Formula, Symmetry, System, Functional, Theoretical band gap [eV], lab value
Ge₂Sn₃Si₂C, "Amm2, no. 38", -, GGA-PBEsol, 0.00, -
Ba₄Ge₂SeS₇, "P1, no. 1", -, HISS, 3.76, -
Hg₂Cd₃S₄Se, "R3m, no. 160", "(0001) biaxial strain, ε = +1%", GGA-PBEsol, 0.00, -
IrAl₃, "P2/c, no. 13", in the AgAl₃ lattice, HISS, 0.00, -
NbAs, "I4₁md, no. 109", "(100) biaxial strain, ε = +2.4%", BLYP, 0.00, "unstrained NbAs (I41md): band gap 0 eV (a metal, no gap)"
BTe, P-3m1, -, DFT-LDA, 1.42, -
Y₂SnN, "R3̄m, no. 166", -, GGA-PBEsol, 0.00, -
Sn₂Pb₃Si₃, "Cmm2, no. 35", -, GGA-PBEsol, 0.00, -
W₄Nb₃, "R3̄m, no. 166", -, mBEEF, 0.00, -
CuAgCdSnSSe₃, "P1, no. 1", -, r2SCAN50, 3.43, -
YNi₄Si, "Cmmm, no. 65", -, GGA-PBEsol, 0.00, -
ordered Si₀.₅Ge₀.₅O₂, "I4₁/a, no. 88", -, rVV10, 2.92, -
LaAlSeS, "Pm, no. 6", "(001) biaxial strain, ε = +0.8%", r²SCAN, 0.58, -
SbP₃, "P1, no. 1", -, r2SCAN+D3(BJ), 0.00, -
TaCoNiCu, "Pmmm, no. 47", -, mBEEF, 0.00, -
Na₂MgHgF₆, "R3, no. 146", -, HSE, 5.02, -